DFT results

CHGNet 0.3.0 (machine-learned potential) gives Al3 Co1 Cu2 (#42) (remark: doubtful: it relaxed to a cell whose proportions differ from the given one's by over 8%) a volume of 13.7 Å³ per atom.
PBE predicts that Ge2 Sc2 Se5 (#164) has a hole mass (harmonic mean over directions) of 0.636 m_e.
PET-MAD-S 1.6+D3(BJ) (machine-learned potential) predicts that Pt3 S2 Se4 (#12) (remark: doubtful: it relaxed to a cell whose proportions differ from the given one's by over 8%; without LO-TO splitting) has a highest zone-center phonon frequency of 317 cm⁻¹.
PBE gives AlGaN2 (P4/mmm) (+1% uniaxial strain along [110]) a calculated band gap of 1.12 eV.
PBE predicts that Ge1 Pt1 Si1 Ti1 (#26) (+3% biaxial strain in the (001) plane) has a density of states within about 0.2 eV of the Fermi level of 0.581 states/eV per atom, an energy relative to the unstrained cell of 11.87 meV/atom and a mean in-plane stress, positive in tension of 3.962 GPa.
MEAM (force field) predicts that hcp metallic rhodium (#194) (at 3 GPa) (remark: without LO-TO splitting) has a highest zone-center phonon frequency of 326 cm⁻¹.
rigid-ion Morse (force field) predicts that karrooite (magnesium dititanate) (#63) has a volume of 11.7 Å³ per atom. Experiment gives MgTi2O5 (Cmcm) a volume of 11.37 Å³/atom (diffraction).
rev-vdW-DF2 gives O2 Pb1 Sn1 (#99) (remark: without LO-TO splitting) a highest zone-center phonon frequency of 425 cm⁻¹.